DFT results

With r2SCAN+rVV10, we obtain for La2ZnNiO6 (space group R-3) a volume of 11.4 Å³ per atom.
With GGA-PBEsol, we obtain for monoclinic silicon carbide (space group C2/m, No. 12) (-3.6% uniaxial strain along [100]) a volume of 10.5 Å³ per atom. Experiment gives unstrained SiC (R3m) a volume of 10.35 Å³/atom (diffraction).
With PET-OMAD-S (machine-learned potential), we obtain for tetragonal Mg$_{2}$Hf$_{2}$Zr (space group I4/mmm, No. 139) a volume of 21.8 Å³ per atom.
With r²SCAN, we obtain for hexagonal barium nickelate (space group P6$_{3}$mc, No. 186) (remark: doubtful) a volume of 13.2 Å³ per atom. In the lab, it shows a volume of 13.20 Å³/atom (diffraction).